{"compound": "Zr2N2Te", "space_group": "P-3m1", "system": "neutral N vacancy, 30-atom cell", "method": "DFT-r2SCAN", "density of states N(E) averaged over approximately E_F ± 0.4 eV [states/eV per atom]": 0.185}
{"compound": "BrClO2Pb2Sr", "space_group": "P-1", "method": "r2SCAN+rVV10", "E_f [eV/atom]": -1.92}
{"compound": "Hf4N4Ta(001) surface", "space_group": "I4/m", "system": "4.5 Å film", "method": "DFT-HSE06", "density of states N(E) averaged over approximately E_F ± 0.2 eV [states/eV per atom]": 0.383}
{"compound": "NbW3SSe7", "space_group": "Pm", "method": "r2SCAN+rVV10", "lattice parameter a [Å]": 5.765, "cell length b [Å]": 3.326, "c lattice constant [Å]": 12.93}
{"compound": "CoNi4RhSi6", "space_group": "I4/mmm", "method": "MACE-MPA-0 (machine-learned potential)", "largest normal-mode wavenumber at the simulation cell's Brillouin-zone center [1/cm]": 324.3}
{"compound": "MgTe2Zn(110) surface", "space_group": "I-42d", "system": "11.1 Å film", "method": "DFT-r2SCAN", "electron affinity [eV]": 3.18}
{"compound": "Fe3MnNi2", "space_group": "P4mm", "method": "DFT-HSE06", "magnetic moment per atom [μB/atom]": 2.48}
{"compound": "Pd3Rh(100) surface", "space_group": "I4/mmm", "system": "7.7 Å film", "method": "DFT-PBEsol", "remark": "doubtful: the average over energy may be far from the value at the Fermi level itself, and can even change the other way", "density of states N(E) averaged over approximately E_F ± 0.2 eV [states/eV per atom]": 1.895}
{"compound": "K5AuO2Te", "space_group": "P4/mmm", "method": "PBEsol+D3(BJ)", "hole eff. mass (directional harmonic avg.) [m_0]": 1.696}
{"compound": "Sc2NiAl", "system": "(110) film, about 9 Å thick", "method": "DFT-r2SCAN", "WF [eV]": 3.74}
{"compound": "KLiRhF6", "space_group": "P312", "system": "neutral F interstitial, 27-atom cell", "method": "TASK", "net μ_spin per cell [Bohr magnetons]": 4, "max. atomic spin moment m_s [Bohr magnetons]": 0.950}
{"compound": "Sc3Ru2Co", "space_group": "Cmmm", "system": "(010) surface, 19.9 Å film", "method": "DFT-r2SCAN", "density of states N(E) averaged over approximately E_F ± 0.2 eV [states/eV per atom]": 0.646}
{"compound": "Ta2ReS5Se", "space_group": "Cm", "system": "neutral S interstitial, 36-atom cell, from the pure elements", "method": "MACE-MPA-0 (machine-learned potential)", "remark": "doubtful: it includes the strain energy of another functional's geometry", "defect formation energy [eV]": 2.75}
{"compound": "TeO2", "space_group": "P212121", "system": "Ni substituting for Te, 12.5% Ni", "method": "PBEsol+DMFT", "maximum PM-phase persistent d-shell moment [Bohr magnetons]": 1.879, "instantaneous d-shell moment (maximum over sites) [Bohr magnetons]": 1.916}
{"compound": "TaSe2", "space_group": "P-6m2", "system": "Ru substituting for Ta (site 1 of 3), 1 in 16", "method": "r2SCAN+D3(BJ)", "remark": "doubtful: the cells may differ in a second way, such as a distortion that only some of them made, so their differences needn't come from the stated change", "density of states N(E) averaged over approximately E_F ± 0.4 eV [states/eV per atom]": 0.485}
{"compound": "AgSbTe2(010) surface", "space_group": "C2/m", "system": "6.5 Å film", "method": "DFT-PBEsol", "calculated energy band gap [eV]": 0.00, "experiment": "bulk AgSbTe2 (alloy, Fm-3m): band gap 0.3 eV (optical reflectance)"}
{"compound": "Hf2P4ScY", "space_group": "P2/m", "system": "Sb substitutional on P (Sb_P) (next to 3 Hf, 1 Sc and 2 Y), 1 in 16", "method": "DFT-HSE06", "ΔE_sub [eV]": 2.10}
{"compound": "BaMg2Ag2Ga2", "space_group": "R-3m", "system": "(10-11) surface, 11.6 Å film", "method": "DFT (LDA)", "calculated energy band gap [eV]": 0.00}
{"compound": "LiO3(010) surface", "space_group": "Imm2", "system": "7.5 Å film", "method": "PET-OMat-S (machine-learned potential)", "surface energy σ [J m⁻²]": 0.35}
{"compound": "GeIrMn2Sc3Sn2", "space_group": "Pm", "method": "DFT-r2SCAN", "magnetic moment per atom [μB/atom]": 0.83}
{"compound": "F6MgSrZn", "space_group": "P312", "method": "BEEF-vdW", "K_0 [GPa]": 64}
{"compound": "PtS6SnTa", "space_group": "Cm", "system": "atomically thin sheet, 1 layer", "method": "SOGGA", "density of states N(E) averaged over approximately E_F ± 0.2 eV [states/eV per atom]": 0.395}
{"compound": "BiSbTe3", "space_group": "R3m", "method": "DFT-HSE06", "calculated energy band gap [eV]": 0.58}
{"compound": "AsIn2P(100) surface", "space_group": "Pca21", "system": "3.6 Å film", "method": "HSEsol", "calculated energy band gap [eV]": 2.39}
{"compound": "CGe8Sn(11-20) surface", "space_group": "R3m", "system": "5.9 Å film", "method": "SOGGA", "density of states N(E) averaged over approximately E_F ± 0.2 eV [states/eV per atom]": 0.261}
{"compound": "AsNb4Ni", "space_group": "P4/mcc", "system": "Ti substitutional on Nb (Ti_Nb), 1 in 16", "method": "DFT-r2SCAN", "density of states N(E) averaged over approximately E_F ± 0.4 eV [states/eV per atom]": 0.826}
{"compound": "CdCu2SnTe4", "space_group": "I-42m", "system": "Mn substitutional on Cu (Mn_Cu), 10% Mn", "method": "PBEsol+DMFT", "maximum PM-phase persistent d-shell moment [Bohr magnetons]": 4.793, "instantaneous d-shell moment (maximum over sites) [Bohr magnetons]": 4.816}
{"compound": "Pt3V", "space_group": "P21/m", "method": "DFT-PBEsol", "E_f [eV/atom]": -0.48, "experiment": "Pt3V (I4/mmm): formation enthalpy -110 kJ/mol (direct synthesis calorimetry at 1473 K)"}
{"compound": "C2OTi3(010) surface", "space_group": "C2/m", "system": "4.5 Å film", "method": "HISS", "density of states N(E) averaged over approximately E_F ± 0.2 eV [states/eV per atom]": 0.215}
{"compound": "GaHf5Sb3", "space_group": "P63/mcm", "method": "optB88-vdW", "density of states N(E) averaged over approximately E_F ± 0.4 eV [states/eV per atom]": 0.423}
{"compound": "1T-PtSe2", "space_group": "P-3m1", "system": "Fe substituting for Pt, 1 in 9", "method": "DFT (LDA)", "density of states N(E) averaged over approximately E_F ± 0.4 eV [states/eV per atom]": 0.338, "spin polarisation near the Fermi level [%]": -27.40, "net μ_spin per cell [Bohr magnetons]": 0.920, "max. atomic spin moment m_s [Bohr magnetons]": 0.942}
{"compound": "Ba4ClFN4", "space_group": "C2", "method": "DFT-PBEsol", "E_f [eV/atom]": -1.43}